DFT results

| Formula | Symmetry | System | Theory | Result | lab value |
|---|---|---|---|---|---|
| fcc Ca | - | +2% biaxial strain in the (111) plane | PBEsol | mean atomic volume 41.7 Å³/atom | unstrained Ca (Fm-3m): volume 43.93 Å³/atom (298 K, diffraction) |
| K2PdC2 | P-3m1 | +0.5% uniaxial strain along [0001] | PBEsol | average strain perpendicular to the loading direction -0.097 % | - |
| K4ZnAs2 | R-3m | -1% biaxial strain in the (0001) plane | PBEsol | lowest zone-centre optic mode frequency (negative when imaginary) 38.62 cm^-1; average κL at 300 K 1.193 W/mK; basal-plane (⊥ c) lattice thermal conductivity at T = 300 K 1.298 W/mK; κL along the c axis at 300 K 0.984 W/mK; orientation-averaged phonon thermal conductivity at 300 K for isotopically pure material 1.197 W/mK | - |
| C49 TiSi2 | - | - | PBEsol | theoretical density 4.139 g cm⁻³; average nearest-neighbour interatomic distance 2.486 angstrom; a-axis length 3.518 angstrom; lattice parameter b 13.35 angstrom; unit cell dimension c 3.556 angstrom; closest interatomic contact involving titanium 2.564 angstrom | density 3.9 g/cm³ (C49); TiSi2 (Cmcm): a = 3.55, b = 13.49, c = 3.55 Å (film, X-ray diffraction, on the paper's own axes) |
| In2GaN3 | I4/mmm | - | PET-OMAD-S (machine-learned potential) | mean atomic volume 11.7 Å³/atom | - |
| In2AlN2As | I-4m2 | - | PBEsol | mean atomic volume 16.8 Å³/atom | - |
| TiNbMoAl | F-43m | - | SevenNet-0 (machine-learned potential) | longitudinal acoustic velocity (polycrystalline average) 5.135 km/s; polycrystalline shear wave velocity 1.581 km/s; elastic Debye temperature θD 211.0 K | - |
| LiZnN | F-43m | - | HSE06 | calculated E_gap 1.93 eV | band gap 1.98 eV (photoacoustic spectroscopy) |
| Ta2Si | I4/mcm | +3% biaxial strain in the (110) plane | PBE | DOS within ~0.2 eV of EF 0.587 states/eV per atom; strain-induced change in total energy 33.81 meV/atom; ⟨σ∥⟩ (tension positive) 10.65 GPa | - |
| KAuF6 | R-3m | - | PBEsol | incompressibility 17 GPa | - |
| ordered Mg0.5Zn0.5O | R-3m | +4.5% biaxial strain in the (0001) plane | PW91 | calculated direct gap Eg,dir 2.501 eV | Mg0.5Zn0.5O (alloy, P63mc): band gap 4.5 eV (film) |
| wurtzite AlN | - | - | PBE+D3(BJ) | CBM effective mass 0.31 m₀ | - |